Within PBEsol, InAl$_{2}$As$_{3}$ [P3m1] (in the InAl$_{2}$Sb$_{3}$ lattice) is found to have a bulk modulus B of 18 GPa.
bismuth-V was studied in LDA, where its bulk modulus B equals 62 GPa. Experiment gives Bi (R-3m) a bulk modulus of 31.3 GPa (293 K).
Within PBE+SOC, rock-salt magnesium selenide [Fm$\bar{3}$m] is found to have a bulk modulus B of 61 GPa. In experiments on MgSe (Fm-3m), the bulk modulus is 62.8 GPa (powder, energy-dispersive X-ray diffraction under pressure).
Within LDA, CdI2-type hafnium diselenide is found to have a bulk modulus B of 41 GPa.